Computed values

We ran SCAN on La2Zr2O7 in Fd-3m (-1% biaxial strain in the (001) plane) and found that its calculated smallest direct gap is 4.511 eV.

We ran PBEsol on CoFe8Ni3 in P2/m (on the lattice of CoFe8Pt3) and found that its magnetic moment is 2.08 μB per atom.

When Y3Fe2Au in P4/mmm is calculated with LDA (remark: doubtful: the cell's symmetry or starting geometry may have kept it from a lower structure), the magnetic moment is 0.56 μB per atom.

When V2CoNi3 in P4/mmm is calculated with r²SCAN, the E_f is -0.12 eV per atom.

When Ba4SbI5 in Immm (on the lattice of Ba4AsI5) is calculated with HSE06, the calculated smallest direct gap is 1.876 eV.

We ran BEEF-vdW on Tl3WO3F3 in R3 (at 2 GPa) and found that its calculated E_g is 3.37 eV.

When AgS2TaO7 in Cmcm is calculated with DD-r2SCANH, the photon energy at which the absorption coefficient reaches 10 μm⁻¹ is 5.970 eV, the reflectance R at λ = 589 nm is 9.548 %, the optical constant n at 589 nm is 1.894, the 589 nm extinction coefficient is 0.000, the optical constant n at 193 nm is 2.399 and the 193 nm extinction coefficient is 0.343.

When Bi2WO6 in Aea2 (-1.5% biaxial strain in the (001) plane) is calculated with HSE06, the distance from O to its farthest first-shell neighbor is 2.791 Å and the out-of-plane strain normal to (001) is 0.459 %.

When C24H16 in P21 (at 4 GPa) is calculated with rVV10, the lattice constant a is 5.864 Å, the unit cell dimension b is 6.543 Å, the unit cell dimension c is 16.27 Å, the ρ is 1.625 g/cc, the average distance from each atom to its closest neighbor is 1.149 Å and the min. H–1NN distance is 1.083 Å. As measured, C24H16 (P21) has a = 6.157, b = 7.252, c = 16.757 Å (single crystal, single-crystal X-ray diffraction, on the paper's own axes).

When Ti3GaN2 in P63/mmc (at 5 GPa) is calculated with HISS, the volume per atom is 11.2 A^3/atom.

We ran SOGGA on Co4PtSi5 in P4/m and found that its magnetic moment is 0.13 μB per atom.

When SrPdFeBi2 in F222 is calculated with r²SCAN, the electronic density of states near the Fermi level (within about 0.4 eV) is 0.503 states/eV per atom and the largest single-site spin moment (m_max) is 2.892 μB.

When Al2TiO5 in Pnnm (at 20 GPa) is calculated with r²SCAN, the calculated smallest direct gap is 4.356 eV.

When HfTiV2Ge2 in I4mm is calculated with r²SCAN, the volume per atom is 15.7 A^3/atom.

When Co4PtCu in P-6 is calculated with PET-OMat-S (machine-learned potential), the bulk modulus K is 188 GPa.

We ran DD-RSH-CAM on K3MnO4 in I-42m and found that its largest single-site spin moment (m_max) is 2.651 μB.

When UFe4C4 in I4/m is calculated with HSE06 (remark: doubtful: it includes the strain energy of another functional's geometry), the E_f is 0.39 eV per atom.

When FeB in P-6m2 (+1.5% uniaxial strain along [1-100]) is calculated with PBEsol, the electronic density of states near the Fermi level (within about 0.2 eV) is 0.448 states/eV per atom, the avg. Fermi velocity v_F is 3.599 10⁵ m/s, the strain-induced change in total energy is 2.160 meV atom⁻¹ and the applied uniaxial stress (σ > 0 for tension) is 5.768 GPa.

We ran HSE06 on CoNiRu6 in Cmmm (remark: doubtful: it includes the strain energy of another functional's geometry) and found that its E_f is 0.30 eV per atom.

When PtTa2S4Se2 in C2/m (at 6 GPa) is calculated with r2SCAN+D3(BJ), the volume per atom is 18.2 A^3/atom.

When TiMnCo4 in F-43m (-1.5% biaxial strain in the (001) plane) is calculated with MACE-MPA-0 (machine-learned potential), the strain-induced change in total energy is 4.373 meV atom⁻¹ and the average of the two in-plane principal stresses (tension taken as positive) is -3.898 GPa.

When RhPtCuAl6 in P4mm is calculated with r²SCAN, the electronic density of states near the Fermi level (within about 0.2 eV) is 0.410 states/eV per atom.

When LiHf2N3 in P-3m1 is calculated with RPA@r2SCAN (remark: doubtful: it includes the strain energy of another functional's geometry), the E_f is -1.62 eV per atom.

When Ba2CdIn7 in P-4m2 is calculated with PBEsol, the E_f is -0.41 eV per atom.

When h-Fe3O4 in Cmcm (at 5 GPa) is calculated with r²SCAN (remark: not the ground state), the distance from Fe to its farthest first-shell neighbor is 2.133 Å and the relative volume change is -2.184 %.

We ran r2SCAN+rVV10 on PbC2O4 in C2/c and found that its volume per atom is 12.9 A^3/atom.

We ran PBEsol on Sc2BC2 in I4/mmm (+1.5% biaxial strain in the (001) plane, other dimensions held) and found that its electronic density of states near the Fermi level (within about 0.2 eV) is 0.379 states/eV per atom, its strain-induced change in total energy is 5.754 meV atom⁻¹ and its average of the two in-plane principal stresses (tension taken as positive) is 5.253 GPa.

We ran HSE06 on Pb6SiO8 in F-43m and found that its volume per atom is 20.3 A^3/atom.

When RuCoCuAl in P4mm is calculated with PBEsol (remark: without LO-TO splitting), the ω_max(Γ) is 322 cm-1.

We ran HSE06 on NaAlS2 in R-3m and found that its volume per atom is 21.3 A^3/atom.

We ran MACE-MPA-0 (machine-learned potential) on Li7NbO6 in R3 (+2% biaxial strain in the (11-20) plane, other dimensions held) and found that its strain-induced change in total energy is 5.294 meV atom⁻¹ and its average of the two in-plane principal stresses (tension taken as positive) is 4.178 GPa.

When MoPt4 in R-3m is calculated with PBEsol, the C33 is 474.0 GPa, the C44 is 69.57 GPa, the isotropic Poisson ratio (VRH) is 0.367, the polycrystalline longitudinal sound velocity is 4.532 km s⁻¹, the shear sound speed (polycrystalline) is 2.079 km s⁻¹ and the θ_D from elastic constants is 282.7 K.